Computed values

## (001) rock salt zinc monoxide surface (Fm$\bar{3}$m), thickness t = 6.4 Å
HSE06@PBE results
ionization energy: 6.5 eV
measured: ZnO (P63mc): ionisation energy = 7.92 eV

## Nb (columbium), neutral vacancy, supercell size: 32 atoms, reference: pure elements
PET-MAD-S 1.6 (machine-learned potential) results
defect formation energy: 2.6 eV
measured: Nb (Im-3m): vacancy formation energy = 2.65 eV (by positron annihilation)